DFT results

Within DFT (r2SCAN), V(OH)F (#9) is found to have a volume per atom of 10 Å³ per atom.

CdTe (P4/nbm) was studied in DFT-PBE, where its ρ equals 4.78 g cm⁻³, its energy above the lowest-energy combination of other phases equals 150 meV/atom and its cohesive energy E_c equals 1.89 eV atom⁻¹. Experiment gives CdTe (F-43m) a density of 5.86 g/cm³ (300 K) and a cohesive energy of 97 kcal/mol.

K5V10O4F17 (P1) was studied in r2SCAN+U, where its net magnetization equals 0.0 μB per atom.

Within r2SCAN+rVV10, WOBr₄ (tungsten oxytetrabromide) (#79) is found to have a heat of formation of -1.0 eV atom⁻¹. Experiment gives it a formation enthalpy of -551.5 kJ/mol (single crystal).

ZrMn₂Si₂ (#139) was studied in DFT (r2SCAN), where its highest magnetic moment on any atom equals 2.33 Bohr magnetons, its magnetic polarization J equals 0.72 T, its abs((N_↑ − N_↓)/(N_↑ + N_↓)) at E_F equals 14 % and its energy change from FM to the most stable non-FM ordering equals 20 meV per magnetic atom.

Within DFT (r2SCAN), Ba₃P₁₄ (#5) is found to have a clamped-ion permittivity ε_∞ computed with the r2SCAN functional of 6.81.

Within DFT (r2SCAN), BaFe₂Se₄ (#87) is found to have a highest magnetic moment on any atom of 3.27 Bohr magnetons, a magnetic polarization J of 0.00 T and an energy change from FM to the most stable non-FM ordering of -504 meV per magnetic atom. Measurements on it find an ordered moment of 2.09 μB (for Fe, at 2 K, by neutron diffraction, on a powder).

Tl₆SBr₄ (#128) was studied in r2SCAN+rVV10, where its volume per atom equals 32 Å³ per atom.

alpha-SnSe (Pnma) was studied in DFT-PBE, where its ρ equals 5.80 g cm⁻³, its energy above the lowest-energy combination of other phases equals -126 meV/atom and its cohesive energy E_c equals 3.33 eV atom⁻¹. In experiments on it, the density is 6.18 g/cm³ (orthorhombic distorted rock salt, 300 K) and the cohesive energy is 619 kJ/mol (heats of formation).

Within DFT-PBE, Ta₅Os₄Ir₄Pt₃ (#111) is found to have a volume per atom of 16 Å³ per atom.

Rb₂BiTaO₆ (#225) was studied in DD-r2SCANH with spin-orbit coupling, where its calculated band gap equals 2.4 eV.

Within DFT (r2SCAN), YTi₃(BO₃)₄ (#155) is found to have a net magnetization of 0.0 μB per atom.

Rb₂CoPdCl₆ (#123) was studied in r2SCAN+U+rVV10, where its ρ equals 3.82 g cm⁻³ and its energy above the lowest-energy combination of other phases equals 22 meV/atom.

cubic rubidium magnesium fluoride was studied in hybrid DFT (HSE06), where its calculated smallest direct band-gap energy E_g,dir equals 9.60 eV, its ρ equals 4.07 g cm⁻³ and its energy above the lowest-energy combination of other phases equals -10 meV/atom.

Within r2SCAN+rVV10, Cu2FeGaS4 (C2) is found to have a net magnetization of 0.0 μB per atom.

Within DFT (r2SCAN), Ca₃O(CN₂)₂ (#164) is found to have a net magnetization of 0.0 μB per atom.

Within r2SCAN+rVV10, Cs₂HgPb (#194) is found to have a heat of formation of -0.3 eV atom⁻¹.

Within hybrid DFT (HSE06), Sc2Be2C2S (R-3m) is found to have a calculated smallest direct band-gap energy E_g,dir of 2.19 eV.

CsAsO₃ (#20) was studied in hybrid DFT (HSE06), where its calculated band gap equals 5.4 eV.

Within DFT (r2SCAN), Fe₄Ni₅Ge₃ (#44) is found to have a bulk modulus of 188 GPa.

Within r2SCAN+U, MgFe2O4 (Imma) is found to have a volume per atom of 10 Å³ per atom. Experiment gives MgFe2O4 (P4122) a volume of 9.98 Å³/atom (diffraction).

SrFe₂O₄ (#40) was studied in r2SCAN+U, where its heat of formation equals -2.1 eV atom⁻¹.

Within DFT (r2SCAN), YMgNi (Cmcm) is found to have a volume per atom of 21 Å³ per atom.

Ba₂Ta₄Se₅S₃ (#8) was studied in r2SCAN+rVV10, where its bulk modulus equals 76 GPa.